Simulation summary

monoclinic ordered InP0.6As0.4 (010) [Cm], 6.4 Å film
functional: DFT (PBE)
mean distance to the nearest neighbour: 2.587 Å
distance between the film's outermost nuclei: 4.885 Å
shortest distance between two atoms: 2.544 Å

cubic CoP3 [Im-3], Te incorporated on the P sublattice, 4.17% Te
functional: DFT (PBE)
lattice constant a: 7.787 Å
mean distance from the doped site to its 4 nearest neighbours: 2.454 Å
change in volume per atom: 2.705 %

monoclinic GaB2As3 [Cm], neutral As antisite on the Ga site, 30-atom cell, from the pure elements
functional: DFT (PBE)
formation energy: 1.96 eV

orthorhombic Au2O3 (010) [Fdd2], 12.8 Å film
functional: HSE06@PBE
remark: doubtful: the step to a band edge, which was taken from another method's bands, may not hold here
calculated band gap: 1.16 eV

fcc Pt (001), 7.9 Å film
functional: DFT (PBE)
surface energy: 1.84 J/m2
experimental value: Pt (Fm-3m): mean surface energy 2.49 J/m² (by extrapolating the liquid's surface tension to 0 K)

1T-NiTe2 [P-3m1], Pb incorporated on the Ni sublattice, 1 in 9
functional: DFT (PBEsol)
remark: doubtful
substitution energy: 1.86 eV

rhombohedral Ag3Co3Sn2 [R-3m], neutral Sn vacancy, 32-atom cell
functional: DFT (PBE)
density of states within about 0.4 eV of the Fermi level: 0.903 states/eV per atom
spin polarisation near the Fermi level: -59.96 %
largest spin moment on one atom: 1.705 μB

ordered In0.5Ga0.5Te, two-dimensional crystal
functional: DFT (PBEsol)
remark: doubtful
ionization potential: 5.27 eV

hexagonal Ru3Ga (0001) [P63/mmc], 4.4 Å film
functional: RPBE
work function: 4.66 eV

Ru3IrO8 [C2/m]
functional: r2SCAN meta-GGA
density of states within about 0.4 eV of the Fermi level: 0.477 states/eV per atom

monoclinic ordered Na0.5Li0.5Ta0.5Nb0.5O3 [C2], neutral O vacancy (site 2 of 3), 30-atom cell, from the pure elements
functional: DFT (PBEsol)
remark: doubtful: it includes the strain energy of another functional's geometry
formation energy: 6.05 eV

monoclinic ZnSnO3 (001) [C2/m], 15.1 Å film
functional: DFT (PBE)
ionization potential: 7.53 eV

fcc Pd
functional: WC
density of states within about 0.2 eV of the Fermi level: 2.132 states/eV per atom
mean Fermi velocity: 2.972 10⁵ m/s

hexagonal Nb4C2PS [P-6m2]
functional: DFT (PBE)
lattice constant a: 3.303 Å
lattice constant c: 11.64 Å
density: 6.928 g/cm³
mean distance to the nearest neighbour: 2.312 Å
shortest distance between two atoms: 2.203 Å

B3 ZnO
functional: DFT (PBE)
lattice constant a: 4.625 Å
experimental value: a = 4.47 Å (zinc-blende)

rhombohedral ScAlSb2 [R3m]
functional: DFT (PBE)
bulk modulus: 43 GPa

rhombohedral Mg2TiGeO6 [R3], neutral Mg antisite on the Ti site, 40-atom cell, from the pure elements
functional: DFT (PBE)
formation energy: 6.45 eV

monoclinic ordered GaSe0.5S0.5 [C2/m], two-dimensional crystal, 1 layer
functional: HSE06@PBE
ionization potential: 6.43 eV

rhombohedral ordered Na0.5Li0.5Ta0.5Nb0.5S3 [R3]
functional: MACE-MPA-0 (machine-learned potential)
remark: doubtful: the cell and its end members may not have kept one structure
energy of mixing from Li2TaNbS6 and Na2TaNbS6 in the R3 structure: 7.994 meV/atom

Be2Li [Fd-3m], neutral Li-on-Be antisite, 48-atom cell
functional: DFT (PBE)
mean outward shift of the defect site's first shell of neighbours: 0.100 Å
largest shift of a host atom: 0.126 Å

L10 MnGa [P4/mmm]
functional: DFT (PBE)
lattice constant a: 2.717 Å
lattice constant c: 3.656 Å
density: 7.673 g/cm³
mean distance to the nearest neighbour: 2.652 Å
shortest distance between two atoms: 2.652 Å

zinc-blende InN (110), 7.1 Å film
functional: DFT (PBE)
mean distance to the nearest neighbour: 2.129 Å
distance between the film's outermost nuclei: 5.464 Å
shortest distance between two atoms: 2.087 Å

rhombohedral ordered Sn0.1Ge0.9 [R3m]
functional: GFN1-xTB (tight binding)
density of states within about 0.4 eV of the Fermi level: 0.092 states/eV per atom

Zn2SSe [R3m], (11-20) surface, 3.9 Å film
functional: DFT (PBEsol)
surface energy: 0.36 J/m2

monoclinic Co10AgPd3 [Pm]
functional: EAM (force field)
bulk modulus: 173 GPa

Ruddlesden-Popper Sr2TiO4 (001), 18.8 Å film
functional: DFT (PBEsol)
surface energy: 0.72 J/m2

trigonal HfTa2C3 [P-3m1]
functional: DFT (PBE)
density of states within about 0.4 eV of the Fermi level: 0.278 states/eV per atom

trigonal HfTaNbC3 [P3m1]
functional: LAK
density of states within about 0.4 eV of the Fermi level: 0.266 states/eV per atom

CdSe, (10-10)-oriented film, about 11 Å thick, with Te for the outermost Se
functional: BLYP
ionization potential: 4.80 eV

monoclinic LaBO3 (010), 10.3 Å film
functional: HSE06+D3(BJ)
ionization potential: 7.50 eV

RuRh2Co2 [I4/mmm], (110) surface, 3.7 Å film
functional: PET-OMat-S (machine-learned potential)
surface energy: 2.51 J/m2

tetragonal Nb2TaCN2 [I4mm], P incorporated on the N sublattice (next to 2 Nb and 4 Ta), 1 in 10
functional: r2SCAN meta-GGA
density of states within about 0.4 eV of the Fermi level: 0.367 states/eV per atom